Formula  Space group  System  Method  Remark  Result  measured
Cl  P21/c  at 4.5 GPa  BEEF-vdW  -  V/N 24 Å3/atom  Cl (Cmce) at ambient pressure: volume 28.86 Å³/atom (113 K, diffraction)
In4GaP5  I-4  -3% uniaxial strain along [100]  PBEsol  without LO-TO splitting  maximum zone-center phonon frequency (no LO-TO splitting) 356 cm-1  -